Simulation summary

BaSrZr₂O₆ (space group Pmm2, orthorhombic), -1% strain applied along the [100] axis by HSE06@PBE -> calculated smallest direct gap 5.497 eV
InGaN₂ (space group P3m1, trigonal), under 9 GPa pressure by PBE0@PBE -> calculated smallest direct gap 2.236 eV [experiment: In0.5Ga0.5N (alloy, wurtzite, P63mc): band gap 1.75 eV (film, 295 K, optical absorption)]
LaOBiS₂, two-dimensional (2D) nanosheet, ε_biax = +1% in plane by HSE06@PBE -> calculated smallest direct gap 1.335 eV
MoSSe, sheet, +1% biaxial strain in its plane by DFT (PBE) -> calculated smallest direct gap 1.576 eV
Pb₂ZrTiO₆ (space group Imm2, orthorhombic), shear strain of +1.5% between the [001] and [010] directions by HSE03 -> calculated smallest direct gap 3.984 eV
YScSi2O7 (space group C2), +3.6% biaxial strain in the (001) plane by GW (G0W0@PBE) -> calculated smallest direct gap 7.175 eV
LiAlBr₄ (space group Cmmm, orthorhombic) by LDA (VWN) -> calculated smallest direct gap 2.186 eV
Ga₅AlP₃As₃ (space group Pm, monoclinic), +3.6% (010) biaxial strain, out-of-plane dimension fixed by PBE0@PBE -> calculated smallest direct gap 1.667 eV
InGa₂AlSb₄ (space group Pmm2, orthorhombic) by HSE06 hybrid DFT -> calculated smallest direct gap 0.739 eV
InGa2AlO6 (space group R3), +2.4% biaxial strain in the (0001) plane, other dimensions held by DFT (PBEsol) -> calculated smallest direct gap 2.332 eV
corundum-type In₂O₃ by DFT-LDA -> calculated smallest direct gap 0.895 eV [experiment: In2O3 (Ia-3): band gap 2.61 eV]
InAlSb₂ (space group R3m, rhombohedral) by HSE06@PBE (remark: doubtful: differences from other cells or methods may come from unequal k-meshes, smearings or other settings) -> calculated smallest direct gap 1.086 eV
w-BN by r2SCAN meta-GGA -> calculated smallest direct gap 8.955 eV [experiment: BN (hexagonal (layered), P63/mmc): smallest direct gap 6.42 eV (film, 300 K, photocurrent excitation spectroscopy)]
ilmenite-type MnGeO₃, -2.4% strain applied along the [0001] axis by HSE06 hybrid DFT -> calculated smallest direct gap 3.548 eV, largest local spin magnetic moment μ_spin 4.563 μ_B [experiment: MnGeO3 (R-3): ordered moment 4.6 μB (for Mn, at 4.2 K, by neutron diffraction, on a powder)]
LiTaO₃ (space group Cmcm, orthorhombic) by rev-vdW-DF2 -> calculated smallest direct gap 3.850 eV [experiment: LiTaO3 (R3c): smallest direct gap 4.9 eV (298 K)]
zinc-blende ZnS (space group F-43m), +1.6% biaxial strain in the (001) plane by GW (G0W0@PBE) -> calculated smallest direct gap 3.196 eV [experiment: unstrained ZnS (cubic, F-43m): band gap 3.8 eV (single crystal)]